Simulation summary

* InGa6P3As4 (P1), neutral Ga vacancy (site 6 of 6), 28-atom cell: DFT (r2SCAN) calculated width of the largest electronic gap close to EF 1.156 eV, calculated HOMO-LUMO gap 0.000 eV
* RbSrSb (P4/nmm, tetragonal), bismuth-for-antimony substitution, 1-in-8 replacement: DD-r2SCANH calculated width of the largest electronic gap close to EF 2.181 eV, calculated HOMO-LUMO gap 2.181 eV
* CuAuF₅ (C2/c, monoclinic), chlorine-for-fluorine substitution (next to 1 Au), 1-in-20 replacement: HSE12s calculated width of the largest electronic gap close to EF 3.476 eV, calculated HOMO-LUMO gap 3.476 eV, total spin moment ms of the cell 4 μB, maximum spin magnetic moment on a single atom 0.880 μB
* HgZn₂SSe₂ (I4̄m2, tetragonal), neutral selenium-on-sulfur antisite defect, cell size N_atoms = 30: WC calculated width of the largest electronic gap close to EF 0.521 eV, calculated HOMO-LUMO gap 0.521 eV
* CdGeP₂ chalcopyrite: DD-r2SCANH calculated width of the largest electronic gap close to EF 1.708 eV, calculated HOMO-LUMO gap 1.708 eV [observed: band gap = 1.72 eV (chalcopyrite)]
* MgInGaTe4 (I-4): DFT (r2SCAN) calculated width of the largest electronic gap close to EF 1.797 eV, calculated HOMO-LUMO gap 1.797 eV
* wurtzite GaP: HISS calculated width of the largest electronic gap close to EF 2.505 eV, calculated HOMO-LUMO gap 2.505 eV [observed: GaP (P63mc): band gap = 2.19 eV (nanostructure, film, 10 K, photoluminescence excitation)]
* beta-Li3PO4 (Pmn21), Br substituting for O (site 3 of 3), 1 in 16: hybrid DFT (HSE06) calculated width of the largest electronic gap close to EF 3.002 eV, calculated HOMO-LUMO gap 2.216 eV, total spin moment ms of the cell 1 μB, maximum spin magnetic moment on a single atom 0.284 μB [observed: undoped Li3PO4 (Pnma): optical gap = 8.16 eV (single crystal, 293 K, optical absorption edge at K = 100 cm-1)]